Calculations on Ba4MgS5 [R-3m] with PET-OMAD-S+D3(BJ) (machine-learned potential) (remark: without LO-TO splitting) yield a highest optical phonon frequency at Γ of 298 1/cm.
With DFT-HSE06, we obtain for ZrFeRhGa [F-43m] (biaxial ε∥ = -0.75%, (001) plane) a strain-induced change in total energy of 1.830 meV atom⁻¹ and a mean biaxial stress (tension positive) of -2.717 GPa.
With DFT (LDA), we obtain for Ge2SeTe [R3m] ([1-100] axis strained uniaxially by +1.5%) a cell volume per atom of 24.9 Å³ per atom.
When BiVO4 (I41/amd) is measured, the volume is 14.63 Å³/atom (diffraction). With mBEEF, we obtain for tetragonal zircon bismuth orthovanadate a cell volume per atom of 14.4 Å³ per atom.
With BLYP, we obtain for Zn4STe3 [R3m] (remark: doubtful: it includes the strain energy of another functional's geometry) a formation energy from the elements of -0.55 eV/atom.
Calculations on Y3PtAl3Sn2 [P-62m] (on the lattice of Y3CoAl3Sn2) with DFT-PBEsol yield a basal-plane ρe-ph at 300 K of 48.32 μΩ cm, a phonon-induced electrical resistivity in the c direction at 300 K of 73.29 μΩ cm, an EPC constant λ of 0.763 and a conduction-electron mean free path at 300 K of 4.975 nm.
With MACE-MPA-0 (machine-learned potential), we obtain for RbAuSeTe2 [C2/c] a formation energy from the elements of -0.45 eV/atom.
Calculations on Mg2SnS3 [P-3m1] with PET-OMAD-S (machine-learned potential) yield a stiffness matrix element C44 of 48.98 GPa, a ν (Hill average) of 0.252, a vL (polycrystal) of 5.777 km s⁻¹, an isotropic aggregate VS of 3.325 km s⁻¹ and a Debye temperature from elastic constants of 408.2 K.
With DFT-HSE06, we obtain for Co2AlSi [Fm-3m] a cell volume per atom of 10.8 Å³ per atom.
With PET-OMAD-S (machine-learned potential), we obtain for Sc2CdGa [Immm] a cell volume per atom of 19.6 Å³ per atom.
Calculations on L21 NbRu2Al with DFT-r2SCAN yield a density of states within about 0.2 eV of the Fermi energy of 0.045 states/eV per atom.
With DFT-HSE06, we obtain for Na4Se3S [P3m1] (remark: without LO-TO splitting) a highest optical phonon frequency at Γ of 368 1/cm.
With DFT-PBEsol, we obtain for SrZnSi [P63/mmc] (on the lattice of BaZnSi) a ρλ along the c-axis of 89.72 10⁻¹⁶ Ω m².
With DFT-PBEsol, we obtain for Ca2CdSi [Fm-3m] a density of states within about 0.2 eV of the Fermi energy of 0.323 states/eV per atom, an average Fermi velocity of 4.602 10⁵ m/s, a G_Hill of 29.18 GPa, an aggregate Young's modulus Y (VRH) of 71.81 GPa, a stiffness matrix element C11 of 70.42 GPa and a stiffness matrix element C12 of 31.38 GPa.
Calculations on IrAg3 [Cmmm] with DFT-PBEsol yield a density of states within about 0.2 eV of the Fermi energy of 0.702 states/eV per atom, an average Fermi velocity of 4.034 10⁵ m/s, a free-carrier plasma energy averaged over all directions of 5.546 eV and a direction-averaged ρλ of 9.667 10⁻¹⁶ Ω m².
Calculations on ZrSc5C3 [Cm] with DFT-PBEsol yield a formation energy from the elements of -0.53 eV/atom.